Calculated properties

MgZnO2 (I41/amd) was studied in SevenNet-l3i5 (machine-learned potential), where its volume equals 10 Å³/atom. Ti2NbN3 (Immm, #71) was studied in DFT (PBE), where its volume equals 10 Å³/atom. Within DFT (LDA), Hg7Se2Te5 (Cm, #8) is found to have a volume of 32 Å³/atom. PbSi5Ge6 (Cm, #8) was studied in DFT (PBEsol), where its volume equals 23 Å³/atom. Zr2VC3 (Immm, #71) was studied in PET-OMat-S (machine-learned potential), where its volume equals 12 Å³/atom. TiNbO4 (Cmmm, #65) was studied in DFT (PBE), where its volume equals 11 Å³/atom. Within MACE-MPA-0 (machine-learned potential), GaAlSb2 (Cm, #8) (remark: doubtful: it relaxed to a cell whose proportions differ from the given one's by over 8%) is found to have a volume of 24 Å³/atom. Within MACE-MPA-0 (machine-learned potential), Ca2CuO2Cl2 (I4/mmm) is found to have a volume of 17 Å³/atom. Experimentally, Ca2CuO2Cl2 (I4/mmm) has a volume of 15.99 Å³/atom (diffraction). Within PET-OMat-S (machine-learned potential), Pb3CdSn2Te3Se3 (Amm2, #38) is found to have a volume of 31 Å³/atom. Within DFT (LDA), GeSb (germanium antimonide) (Fm-3m, #225) is found to have a volume of 23 Å³/atom. tetragonal tungsten trioxide (P4/ncc, #130) was studied in DFT (r2SCAN), where its volume equals 14 Å³/atom. In the lab, it shows a volume of 13.74 Å³/atom (diffraction). Within MACE-MPA-0 (machine-learned potential), PbAs2O6 (P-31m, #162) is found to have a volume of 13 Å³/atom. HfZrGeSiO8 (I-4, #82) was studied in MACE-MPA-0 (machine-learned potential), where its volume equals 10 Å³/atom. Within PET-OMat-S (machine-learned potential), Mo8MnCoPt2Ni4 (I4/mmm, #139) is found to have a volume of 14 Å³/atom. TiVO4 (Pmc21, #26) was studied in DFT (PBE), where its volume equals 16 Å³/atom. LuScPt2Bi2 (R3m, #160) was studied in PET-OMAD-S (machine-learned potential), where its volume equals 23 Å³/atom.